Simulation summary

Formula, Functional, Lattice constant a [Å], experimental value
Heusler Co2TiSn, PBE+D3, 6.018, a = 6.07 Å (L2_1 full Heusler)